LiNbO3 [P21/c] was studied in DFT (r2SCAN), where its volume equals 12.0 Å³/atom. When LiNbO3 (R3c) is measured, the volume is 10.63 Å³/atom (293 K, diffraction). Within DFT (r2SCAN), MgO [Fm-3m] (remark: doubtful: it includes the strain energy of another functional's geometry) is found to have an energy relative to the P63/mmc structure of -63.11 meV/atom. Within DFT (PBE), Cu [Fm-3m] (-0.8% biaxial strain in the (001) plane) is found to have a density of 8.794 g/cm³, a mean distance to the nearest neighbour of 2.554 Å, a shortest distance from Cu to its first shell of neighbours of 2.554 Å, a longest distance from Cu to its first shell of neighbours of 2.578 Å and a strain normal to the (001) plane of 1.069 %. In experiments on unstrained Cu (fcc, Fm-3m), the density is 8.9 g/cm³. α-quartz SiO<sub>2</sub> [P3<sub>2</sub>21] was studied in AM05, where its calculated smallest direct gap equals 6.112 eV. In experiments on SiO2 (P42/mnm), the optical gap is 8.75 eV (single crystal, 290 K, optical absorption threshold). InTi [R-3m] was studied in DFT (PBE), where its volume equals 20.1 Å³/atom. Within DFT (PBE), MgAgSb [P4/nmm] (keeping the KMgSb lattice) is found to have a calculated band gap of 0.00 eV. When unstrained MgAgSb (I-4c2) is measured, the band gap is 0.16 eV (estimate from experiment). Within PET-MAD-S 1.6 (machine-learned potential), MoW [Cmmm] (on the lattice of TiW) (remark: without LO-TO splitting) is found to have a top optical phonon of 219 cm-1. Within DFT (PBEsol), Pb<sub>2</sub>F<sub>3</sub>Cl [R3m] is found to have an elastic constant C33 of 65.07 GPa, an elastic constant C44 of 9.75 GPa, a Poisson's ratio (Hill average) of 0.355, a longitudinal speed of sound in a polycrystal of 3.011 km/s, a transverse speed of sound in a polycrystal of 1.428 km/s and an elastic Debye temperature of 174.6 K. Within AM05, Pb<sub>2</sub>Pd<sub>3</sub>Ir<sub>5</sub>Ge<sub>2</sub> [Pmm2] (pressure: 4.5 GPa) is found to have a density of states within about 0.4 eV of the Fermi level of 0.626 states/eV per atom. Within AM05, Cd<sub>2</sub>PbSSe<sub>2</sub> [P-3m1] is found to have a shear modulus (Hill average) of 27.08 GPa, a Young's modulus (Hill average) of 71.34 GPa, an elastic constant C11 of 97.62 GPa, an elastic constant C12 of 47.32 GPa, an elastic constant C13 of 49.45 GPa and an elastic constant C33 of 98.11 GPa. Within PET-OMat-S (machine-learned potential), ordered Si<sub>0.5</sub>Ge<sub>2.5</sub>N<sub>4</sub> [Pm] (uniaxially strained by -0.75% along [001]) (remark: without LO-TO splitting) is found to have a top optical phonon of 914 cm-1. Within DFT (PBEsol), Fe<sub>2</sub>BiTiO<sub>6</sub> [R3] (-2% biaxial strain parallel to (11-20)) is found to have a net moment of 0.01 μB/atom. Ge4SSeTe2 [C2/m] was studied in DFT (PBE) (remark: doubtful: the gap is so narrow that the bands may be inverted), where its mean electron mass equals 0.11 m_e. Within PBE+D3(BJ), Sb2SSeTe [R3m] ((0001) plane strained biaxially by +0.75%) is found to have a lattice constant a of 4.088 Å, a lattice constant c of 27.98 Å, a density of 5.930 g/cm³, a mean distance to the nearest neighbour of 2.863 Å, a shortest distance from S to its first shell of neighbours of 2.720 Å and a longest distance from S to its first shell of neighbours of 2.720 Å. Within PBE0, FeAs4 [C2/c] (remark: doubtful: the step to a band edge, which was taken from another method's bands, may not hold here) is found to have a calculated smallest direct gap of 2.462 eV. A sheet of CrCl3 was studied in SCAN, where its ionization energy equals 7.52 eV. rutile PdO<sub>2</sub> was studied in DFT (LDA), where its calculated band gap equals 0.00 eV. Within MACE-MPA-0 (machine-learned potential), Nb2WTiO8 [Pm] ((001) plane strained biaxially by -0.8%) is found to have a volume of 11.9 Å³/atom. A nanosheet of WS<sub>2</sub> was studied in DFT (PBE), where its mean in-plane Young's modulus of the sheet equals 139.0 N/m. Within PET-OMAD-S (machine-learned potential), Zn<sub>2</sub>MgN<sub>2</sub> [P-3m1] is found to have a lowest optical phonon at the zone centre (negative if imaginary) of 145.4 cm⁻¹. CrSi [P6<sub>3</sub>/mmc] (AFM, alternating (0001) planes) was studied in hybrid DFT (HSE06), where its net moment equals 0.00 μB/atom. HfPbLa<sub>2</sub>O<sub>6</sub> [R-3] (pressure: 6 GPa) was studied in HSE06@PBE, where its calculated band gap equals 3.11 eV. V<sub>2</sub>MnO<sub>6</sub> [C2/m] (pressure: 8 GPa) was studied in DFT (LDA), where its net moment equals 0.54 μB/atom. Within CHGNet 0.3.0 (machine-learned potential), wurtzite ZnS [P6<sub>3</sub>mc] is found to have a volume of 20.3 Å³/atom. Experimentally, it has a volume of 19.81 Å³/atom (diffraction). Within DFT (PBE), ordered Ta<sub>0.5</sub>Nb<sub>0.5</sub>N [P4/mmm] is found to have a volume of 10.8 Å³/atom. Within PET-OMAD-S (machine-learned potential), Pb<sub>8</sub>ZnPd [C222] (+2.4% biaxial strain parallel to (010)) is found to have an energy relative to the unstrained cell of 4.824 meV/atom and a mean in-plane stress, positive in tension of 1.152 GPa. HgCu<sub>2</sub>SiS<sub>4</sub> [I-4] was studied in DFT (PBEsol), where its hole mass (harmonic mean over directions) equals 0.284 m_e. Within SevenNet-l3i5 (machine-learned potential), cubic perovskite AlLaO<sub>3</sub> (uniaxially strained by -4.5% along [111]) (remark: without LO-TO splitting) is found to have a top optical phonon of 673 cm-1. LiAsF<sub>6</sub> [R-3] (uniaxially strained by -3% along [11-20]) was studied in GW (G₀W₀@PBE), where its calculated smallest direct gap equals 9.989 eV. ordered In<sub>0.8</sub>Al<sub>0.2</sub>P [Imm2] (-2.4% biaxial strain parallel to (100)) was studied in DFT (PBEsol), where its calculated band gap equals 0.86 eV. As measured, In0.8Al0.2P (P63mc) has a band gap of 1.8 eV (nanostructure, 300 K, broad cathodoluminescence peak assigned to the shell). Within DFT (PBE), LuKS<sub>2</sub> [R-3m] is found to have a static permittivity of 12.4. In2ClI [Amm2] (+0.75% uniaxial strain along [010]) was studied in DFT (LDA), where its hole mass (harmonic mean over directions) equals 0.223 m_e, its energy relative to the unstrained cell equals 0.087 meV/atom and its uniaxial stress, positive in tension equals 0.117 GPa.